tetragonal niobium phosphide(110) slab (I41md, tetragonal), slab thickness = 4.7 Å / DFT (PBEsol) / mean distance to the nearest neighbour: 2.484 Å / distance between the film's outermost nuclei: 3.776 Å / shortest distance between two atoms: 2.451 Å
hexagonal Pb2RbAsBr2(11-20) slab (P-6m2, hexagonal), slab thickness = 4.3 Å / HSEsol / computed band gap: 1.86 eV
cubic PbGe (F-43m, cubic) / DFT-LDA / volume: 31.2 Å³ per atom
pilsenite (Bi4Te3) (R-3m), (11-20) surface, 6.7 Å film / DFT (PBE) / work function: 4.36 eV
orthorhombic bismuth tantalate (Cmmm, orthorhombic) / DFT (PBE) / mean electronic relative permittivity: 6.708 / long-wavelength refractive index (mean over directions): 2.590
orthorhombic silicon dioxide(010) slab (Pna21, orthorhombic), slab thickness = 14.2 Å / HSEsol / electron affinity: 4.00 eV [experiment: SiO2 (amorphous): electron affinity 0.9 eV (298 K)]
trigonal NbTaC2 (P-3m1, trigonal), neutral Ta vacancy, 32-atom cell, μi = μi(pure element) / PW91 (remark: doubtful: it includes the strain energy of another functional's geometry) / defect formation energy: 5.89 eV
rhombohedral GaBP2 (R3m, rhombohedral) / PET-MAD-S 1.6+D3(BJ) (machine-learned potential) / volume: 15.5 Å³ per atom
orthorhombic NbTiSi2(100) slab (Immm, orthorhombic), slab thickness = 7.1 Å / PET-MAD-S 1.6 (machine-learned potential) / surface energy: 1.90 J/m²
orthorhombic Ti3NbSi4 (Pmmm, orthorhombic), neutral Ti vacancy (site 3 of 3), 32-atom supercell / DFT (PBE) / mean outward shift of the defect site's first shell of neighbours: -0.090 Å / largest shift of a host atom: 0.156 Å
trigonal NbTaTiC3 (P3m1, trigonal) / DFT-LDA / density of states within about 0.4 eV of the Fermi level: 0.323 states/eV per atom
3C-silicon carbide / r2SCAN meta-GGA / volume: 10.3 Å³ per atom [experiment: volume 10.35 Å³/atom (diffraction)]